| compound | space group | case | theory | remark | result | measured |
|---|---|---|---|---|---|---|
| neutral Rb atom interacting with a neutral Rh atom in vacuum | - | collision: head-on, energy: CM frame, electronic state: lowest found | scalar-relativistic LDA | not checked against measurements | minimum approach distance at an energy of 1000 eV 0.658 Å; minimum approach distance at an energy of 3000 eV 0.4684 Å | - |
| a-WO3 surface (4.1 OH nm⁻²) representing the native oxide of tungsten | - | reaction O-H* + Mo(NtBu)2(NMe2)2 → O-Mo(NtBu)(NHtBu)(NMe2)2* (Mo(NtBu)2(NMe2)2 = bis(tert-butylimido)bis(dimethylamido)molybdenum), 1.46 nm² surface unit cell | r2SCAN+rVV10 | one patch of a glass that a learned potential made | d(H–N) of the new bond in the product 1.02 Å; d(Mo–O) of the new bond in the product 2.35 Å | - |
| O-vacancy defect near the interface between SiO2 and Si(110) | - | a-SiO2 side, 0.2 Å from interface 1, site with 2 Si nearest neighbors | HSE06 | one site in one model; one charge is only metastable; this method missed its lab check; includes rebonding | charge transition level above the Si VBM for +1 → 0, at the fixed geometry of the initial charge state 1.08 eV; E(q = 0, geometry of q = +1) − E(q = 0, relaxed geometry) 2.70 eV; offset ΔQ of the potential energy minima in the configuration coordinate diagram, +1/0 13.7 amu^½ Å | - |
| methylated amorphous SiO2 with 2.8 Si-CH3/nm² and 1.4 OH/nm² (model of SiOCH) | - | reaction O-[C4H12NSi]* + MoCl5 → O-MoCl4* + [C4H12NSi]Cl at a full inhibitor layer of bis(dimethylamino)dimethylsilane (bound by SiMe2(NMe2)2 + H* → SiC4H12N* + C2H7N; 0.7 per nm²), 1.45 nm² surface unit cell | r2SCAN+rVV10 | not checked against measurements; one patch of a glass that a learned potential made; the slab may have a lower form | ΔETS (vs. separated reactants) 2.00 eV; reaction energy with the products still adsorbed, referenced to the separated reactants -0.61 eV; reaction energy between isolated reactants and isolated products 0.08 eV | - |
| neutral V atom interacting with a neutral Ag atom in vacuum | - | collision: head-on, energy: CM frame, electronic state: lowest found | scalar-relativistic Hartree-Fock | not checked against measurements | minimum approach distance at an energy of 1 eV 2.197 Å; minimum approach distance at an energy of 3 eV 1.971 Å; minimum approach distance at an energy of 10 eV 1.659 Å; minimum approach distance at an energy of 30 eV 1.365 Å; minimum approach distance at an energy of 100 eV 1.059 Å; minimum approach distance at an energy of 300 eV 0.819 Å | - |
| atomic O adsorbed on Al/Ni-terminated NiAl(110) precovered with 8.5 CO per nm² | - | 0.94 nm² cell | optB88-vdW//rev-vdW-DF2 | the same calculation in rev-vdW-DF2 missed its lab check on clean surfaces; the surface itself rearranges | formation energy with H2O(g) and H2(g) as reference states -1.13 eV; adsorption energy penalty vs. the clean surface (positive = weaker binding) -0.17 eV | - |
| gas-phase reaction Bi(NEtMe)3 → BiH(NEtMe)2 + MeN=CHMe | - | - | transition-state theory on CCSD(T)//PBE0-D3(BJ) | not checked against measurements | log10 k∞ (s⁻¹) at 200 °C -8.2; log10 k∞ (s⁻¹) at 300 °C -4.4; log10 k∞ (s⁻¹) at 400 °C -1.8 | - |
| amorphous oxide of In and Ga in the atomic ratio 1:5 | - | O atom (bonded to 3 Ga; 3.87 Å from the defect) at an O vacancy (charge +2; the missing O was bonded to 3 Ga; nearest metals Ga at 2.0 Å, Ga at 2.1 Å, Ga at 2.5 Å, In at 3.0 Å and Ga at 3.3 Å) | LAK on r2SCAN geometries | such values missed their lab check; a learned potential made the glass | ¹⁷O C_Q 6.19 MHz | - |
| HfN | Fm-3m | Co migration by the interstitial mechanism | HSE06 on r2SCAN geometries | not checked against measurements; a hybrid on so coarse a k-mesh is unreliable in a metal | 3D migration barrier 0.53 eV | - |
| BHCl2 adsorbed on Mo(111) | - | - | detailed balance with unit sticking on r2SCAN+rVV10//rev-vdW-DF2 | the same calculation in rev-vdW-DF2 missed its lab check on binding energies | log10(kd/s⁻¹) for desorption at 200 °C -12.4; log10(kd/s⁻¹) for desorption at 300 °C -7.4; log10(kd/s⁻¹) for desorption at 400 °C -3.9 | - |
| CsCl-type RuAl(110) / one sheet of h-BN / CsCl-type RuAl(110) junction | - | ordered from the bottom up, 5:12:5 surface-cell coincidence, maximum strain 1.4%, close-packed rows of each crystal rotated from the preceding one's by 5° then 5°, zigzag rows for the 2D layer | rev-vdW-DF2 | the same calculation in r2SCAN missed its lab check; an idealized interface; a layer is distorted or partly rebuilt | work of adhesion (between the h-BN and the upper RuAl) 0.78 J/m² | - |
| amorphous In-Ga oxide (In:Ga = 1:1) | - | O atom (bonded to 2 In and 2 Ga; 3.16 Å from the defect) at interstitial H (charge -1; as a hydroxyl; nearest metals Ga at 2.5 Å, In at 2.6 Å, Ga at 2.8 Å, In at 3.2 Å and In at 3.3 Å) | LAK on r2SCAN geometries | such values missed their lab check; a learned potential made the glass; metals trap two of the electrons, and in HSE06 such forms are almost never as stable as charge +1 | ¹⁷O C_Q 3.15 MHz | - |
| Ge–Ge bond cleavage by water in the Ge cluster model GeH(GeH3)(OH)-GeH3 in the aqueous phase | - | direct reaction in pure water with 3 more waters included explicitly, no intermediate adduct | LC-ωPBE-D3(BJ)/SMD//B3LYP-D4 | this method missed its lab check; ωB97M-V's barriers for Ge and SiGe are far above those from measured etch rates | Gibbs energy of activation at 25 °C taken as the largest increase from the reactants or any preceding minimum 156.0 kJ/mol; decadic logarithm of the Eyring–Polanyi rate per bond in s⁻¹ at 25 °C in neat water -14.5 | - |
| the aqueous oxidation of the Si-H bond of Si(OSiH3)(SiH3)2-H (a cluster model of silicon's native oxide) by H2O2 | - | 3 further explicit waters, etchant at 1 mol/L, multistep oxidation | LC-ωPBE-D3(BJ)/SMD//B3LYP-D4 | this method missed its lab check | Gibbs energy of activation at 25 °C taken as the largest increase from the reactants or any preceding minimum 144.4 kJ/mol; log10 k (Eyring, per bond, k in s⁻¹, 25 °C, 1 M etchant) -12.5 | - |
| bare Ru(0001) | - | C atom (in C4H10AlO; bonded to 3 H and Al) of reacted AlMe2(OiPr) (split into C4H10AlO (on Ru) and CH3 (on Ru)), coverage 0.99 per nm² | r2SCAN ΔSCF on r2SCAN+rVV10 geometries | its lab check passed, but had no case like this; other products may be lower | C 1s core-level binding energy (CLBE, Fermi-level reference, aligned to one measured peak) 283.32 eV | - |
| wurtzite (B4) ZnO with a bare (10-10) surface | - | surface O atom (bonded to 3 Zn, and to Hf of the adsorbate; 0.1 Å below the adsorbate-free surface's top heavy atom) beside the adsorbed product of the step Hf(NMe2)4 → Hf(NMe2)3* + NMe2*, coverage = 0.75/nm2 | r2SCAN ΔSCF on r2SCAN+rVV10 geometries | its lab check passed, but had no case like this; the product may have lower forms | O 1s XPS binding energy referred to the vacuum level of the surface before adsorption and calibrated to a single measured peak 535.36 eV; EB(O 1s) − EB(substrate O 1s) -0.10 eV; O 1s initial-state shift vs. the substrate line -0.19 eV; ΔBE_final(O 1s) vs. substrate peak 0.09 eV | - |
| Si(110), with one H on each top Si atom | - | C atom (in C5H9O2; bonded to 3 H and C; one of 2 alike) of reacted acetylacetone (enol) (turned into C5H9O2 (with H from the slab, on Si)), coverage 0.80 per nm² | PBEsol ΔSCF on r2SCAN+rVV10 geometries | not checked against measurements; other products may be lower | C 1s core-level shift (CLS) referenced to the C atom bonded to 3 H and one C, 1.50 Å from the adjacent heavy atom, in an isolated acetylacetone molecule -1.40 eV | - |
| gas-phase DEA reaction e⁻ + GeBr → Ge⁻ + Br | - | - | r2SCAN-D4//ωB97X-D3(BJ) | not checked against measurements | 0 K thermochemical limit for the reaction 2.22 eV | - |
| Al(CH3CH(CH2)CH3) adsorbed on Al-terminated RuAl(100) | - | - | RPBE//rev-vdW-DF2 | the same calculation in rev-vdW-DF2 missed its lab check | formation energy referenced to solid Al and gas-phase CH4 and H2 3.97 eV | - |
| C49-titanium disilicide | - | a < c < b | r2SCAN | - | a 3.527 Å; unit cell dimension b 13.514 Å; lattice constant c 3.565 Å | TiSi2 (Cmcm): a = 3.55, b = 13.49, c = 3.55 Å (film, X-ray diffraction, on the paper's own axes) |
| gaseous CuHF | - | name: fluorohydridocopper | ωB97M-V//ωB97X-D3(BJ) | - | E(cation//rearranged cation) − E(cation//neutral) -5.13 eV; ΔE_relax (anion, neutral geometry → anion geometry) -0.03 eV | - |
| HfCl4 on Cl-terminated Si0.5Ge0.5(100)-(2×1), with one Cl per dimer atom | - | associative (non-dissociative) adsorption at 0.82 nm⁻² | r2SCAN+rVV10 | not checked against measurements; one random arrangement of the alloy | adsorption energy, defined as E(adsorbate/surface) − E(surface) − E(free adsorbate) -0.36 eV | - |
| clean (101) surface of anatase TiO2 with 1.7 O nm⁻² exchanged for Br at a ratio of 2 Br per O | - | removal of one surface atom as TiBr4(g), surface unit cell of 1.16 nm² | rev-vdW-DF2//r2SCAN+rVV10 | not checked against measurements; an upper bound | minimum removal energy over the sites sampled, any ligands coming from the surface 5.97 eV | - |
| the gas-phase dissociation RhCp(cod) → RhCp + cod | - | cod: 1,5-cyclooctadiene | r2SCAN-D4//ωB97X-D3(BJ) | not checked against measurements | bond strength (BDE, 0 K) 3.92 eV | - |